{"formula": "gallium(III) phosphide (GaP)", "sg": "R-3m, no. 166", "lab value": "GaP (F-43m): volume 20.24 Å³/atom (diffraction)", "xc": "AM05", "volume [Å³ per atom]": 20.7}
{"formula": "PbCdTe2 (lead cadmium telluride)", "sg": "P3m1, no. 156", "xc": "PBEsol", "computed VBM–CBM gap [eV]": 0.78}
{"formula": "ordered Cd0.5Zn0.5S", "sg": "P-4m2, no. 115", "case": "-4.5% uniaxial strain along [100], other dimensions held", "xc": "PBE", "minimum optical phonon frequency ω_min at the Γ point (imaginary modes negative) [1/cm]": 61.79}
{"formula": "Ti4Ge3C", "sg": "P-43m, no. 215", "xc": "PET-MAD-S 1.6 (machine-learned potential)", "remark": "without LO-TO splitting", "maximum zone-center phonon frequency (no LO-TO splitting) [1/cm]": 590}
{"formula": "wurtzite cadmium(II) sulfide", "sg": "P63mc, no. 186", "xc": "PET-OMAD-S (machine-learned potential)", "minimum optical phonon frequency ω_min at the Γ point (imaginary modes negative) [1/cm]": 41.05}
{"formula": "SnSi4C3Ge2", "sg": "P3m1, no. 156", "xc": "PBEsol", "volume [Å³ per atom]": 15.2}
{"formula": "W2Si3Ge", "sg": "Amm2", "case": "+0.8% biaxial strain in the (001) plane", "xc": "PET-MAD-S 1.6 (machine-learned potential)", "strain energy [meV per atom]": 2.279, "avg. in-plane stress (+ = tension) [GPa]": 3.267}
{"formula": "ReMoS3Se", "sg": "P3m1, no. 156", "xc": "MS2", "electronic density of states near the Fermi level (within about 0.2 eV) [states/eV per atom]": 0.403}
{"formula": "Co3Cu", "sg": "P-6m2", "xc": "PBE", "magnetic moment per atom [μ_B/atom]": 1.18}
{"formula": "Ni2PF", "sg": "R-3m, no. 166", "xc": "PBEsol", "formation enthalpy [eV/atom]": -0.70}
{"formula": "Ba2SrTi3O9 (barium strontium titanium oxide)", "sg": "Cm, no. 8", "case": "-1% biaxial strain in the (001) plane", "xc": "rigid-ion Morse (force field)", "remark": "doubtful", "volume [Å³ per atom]": 12.4}
{"formula": "Mo3Pt intermetallic", "sg": "Pm-3m, no. 221", "xc": "PBE", "remark": "doubtful", "average electron speed at the Fermi level [10⁵ m/s]": 6.048}
{"formula": "MnFePtPd", "sg": "P4mm", "xc": "LDA", "remark": "not the ground state", "magnetic moment per atom [μ_B/atom]": 1.79}
{"formula": "ordered Hf0.5Ti0.5Te2", "sg": "P-3m1, no. 164", "xc": "LDA (VWN)", "electronic density of states near the Fermi level (within about 0.2 eV) [states/eV per atom]": 0.408}
{"formula": "Co4Pd3Ni intermetallic", "sg": "Amm2, no. 38", "case": "-1% biaxial strain in the (001) plane", "xc": "PBEsol", "volume [Å³ per atom]": 12.0}
{"formula": "ordered W0.25Mo0.75Se0.75S0.75Te0.5", "sg": "Pm, no. 6", "case": "+4.5% biaxial strain in the (001) plane", "xc": "MACE-MPA-0+D3(BJ) (machine-learned potential)", "strain energy [meV per atom]": 47.16, "avg. in-plane stress (+ = tension) [GPa]": 7.662}
{"formula": "CsScBr2Cl", "sg": "P4/mmm, no. 123", "case": "+0.75% biaxial strain in the (110) plane", "xc": "r2SCAN", "electronic density of states near the Fermi level (within about 0.2 eV) [states/eV per atom]": 0.536}
{"formula": "R8 Si", "sg": "R-3", "xc": "Stillinger-Weber (force field)", "energy relative to the lonsdaleite phase [meV per atom]": 186.8}
{"formula": "Pb3Zr2TiO9 (lead zirconium titanium oxide)", "sg": "Pm, no. 6", "xc": "PBEsol", "cell length a [Å]": 4.212, "lattice constant b [Å]": 4.055, "cell length c [Å]": 12.18, "density [g/cm3]": 7.954, "mean NN distance [Å]": 2.049, "lattice angle β of the conventional cell [deg]": 91.11}
{"formula": "ordered In0.5Al0.5As0.25P0.25Sb0.5", "sg": "Pmm2, no. 25", "case": "-3% uniaxial strain along [100]", "xc": "PBE0", "remark": "doubtful: the run may have ended in a false, metastable or unconverged electronic or spin state", "computed VBM–CBM gap [eV]": 0.36}
{"formula": "cubic RbPbI3", "sg": "Pm-3m", "xc": "GW (G0W0@PBE)", "computed Eg (direct) [eV]": 2.189}
{"formula": "brookite titania", "sg": "Pbca, no. 61", "case": "+1.2% biaxial strain in the (001) plane", "lab value": "unstrained TiO2 (Pbca): volume 10.72 Å³/atom (diffraction)", "xc": "PBEsol", "volume [Å³ per atom]": 10.8}
{"formula": "RbMg2AsSe", "sg": "I-4m2, no. 119", "xc": "LDA", "volume [Å³ per atom]": 30.7}
{"formula": "γ-TiCu", "sg": "P4/nmm", "case": "at 15 GPa", "xc": "PBEsol", "volume change [%]": -8.236}